Simulation summary

AlGaAs2 in P3m1, trigonal
functional: PBEsol
hole effective mass m_h* harmonically averaged over directions: 0.164 mₑ

Ca2TiPbO6 in P4/mmm
functional: LDA
remark: doubtful
hole effective mass m_h* harmonically averaged over directions: 0.519 mₑ

BAlAsN in P3m1, trigonal
functional: r2SCAN
hole effective mass m_h* harmonically averaged over directions: 0.304 mₑ

ilmenite-type MgGeO3 in R-3, rhombohedral
functional: r2SCAN
remark: doubtful
hole effective mass m_h* harmonically averaged over directions: 2.032 mₑ

ZnO in P4_2/mnm, tetragonal
functional: GLLB-SC
hole effective mass m_h* harmonically averaged over directions: 0.520 mₑ
lab value: ZnO (wurtzite, P63mc): hole mass 0.59 m_e

Sn3Ge5S4Se4, freestanding sheet
functional: PBEsol
hole effective mass m_h* harmonically averaged over directions: 0.193 mₑ

B2NP in P3m1
functional: PBE
hole effective mass m_h* harmonically averaged over directions: 0.327 mₑ
modulus of rigidity (Hill average): 185.0 GPa
E_Hill: 430.8 GPa
elastic modulus C11: 443.6 GPa
elastic modulus C12: 94.83 GPa

HgMnS2 in Cm, monoclinic
functional: PBEsol
hole effective mass m_h* harmonically averaged over directions: 1.128 mₑ
largest atomic spin magnetic moment: 4.054 μB

HfSi3O8 in C2
functional: PBE
remark: doubtful
hole effective mass m_h* harmonically averaged over directions: 2.250 mₑ

AgAuRe2O8 in I-4, tetragonal
functional: PBE
remark: doubtful
hole effective mass m_h* harmonically averaged over directions: 2.378 mₑ

CaTiO3 in Amm2, orthorhombic
functional: GLLB-SC
hole effective mass m_h* harmonically averaged over directions: 1.419 mₑ

TiO2 in P21/c, on the lattice of HfO2
functional: PBE
hole effective mass m_h* harmonically averaged over directions: 1.911 mₑ
lab value: unstrained TiO2 (anatase, I41/amd): hole mass 0.8 m_e

Sn3SiO8 in Cmmm, orthorhombic, +1% biaxial strain in the (100) plane
functional: GLLB-SC
hole effective mass m_h* harmonically averaged over directions: 1.588 mₑ

Pb2HfZrO6 in R3m
functional: RPBE
remark: doubtful
hole effective mass m_h* harmonically averaged over directions: 0.937 mₑ

Nb2O5 in Pmmn, orthorhombic, +0.75% biaxial strain in the (010) plane
functional: r2SCAN
hole effective mass m_h* harmonically averaged over directions: 2.125 mₑ
E_strain: 0.947 meV/atom
average in-plane stress (σ_xx + σ_yy)/2 (tensile > 0): 1.712 GPa

PbSnI6 in R3, rhombohedral
functional: rev-vdW-DF2
hole effective mass m_h* harmonically averaged over directions: 0.930 mₑ

La4LiGaO8 in C2/m, monoclinic
functional: PBE
remark: doubtful
hole effective mass m_h* harmonically averaged over directions: 0.998 mₑ

Ag2TaNbO6 in R3, rhombohedral, +1.5% biaxial strain in the (0001) plane
functional: optB86b-vdW
hole effective mass m_h* harmonically averaged over directions: 2.182 mₑ

GeSnSe4, freestanding sheet, +0.8% biaxial strain in its plane
functional: LDA
remark: doubtful: the gap is so narrow that the bands may be inverted
hole effective mass m_h* harmonically averaged over directions: 0.373 mₑ

kappa-Al2O3
functional: r2SCAN+SOC
remark: doubtful
hole effective mass m_h* harmonically averaged over directions: 5.080 mₑ

YLaAl2O6 in R3, rhombohedral
functional: PBEsol
hole effective mass m_h* harmonically averaged over directions: 1.922 mₑ

Sr2MgB2O6 in C2/m, +0.75% biaxial strain in the (010) plane
functional: PBE
remark: doubtful
hole effective mass m_h* harmonically averaged over directions: 2.304 mₑ

CaMg2Bi2 in P-3m1
functional: PBEsol+D3(BJ)-ATM
hole effective mass m_h* harmonically averaged over directions: 0.115 mₑ
modulus of rigidity (Hill average): 26.16 GPa
E_Hill: 65.03 GPa
elastic modulus C11: 78.89 GPa
elastic modulus C12: 29.30 GPa
lab value: hole mass 0.46 m_e (single crystal, density-of-states mass from room-temperature Seebeck and Hall data)

CeOS in F-43m, cubic
functional: r2SCAN+D3(BJ)
hole effective mass m_h* harmonically averaged over directions: 1.217 mₑ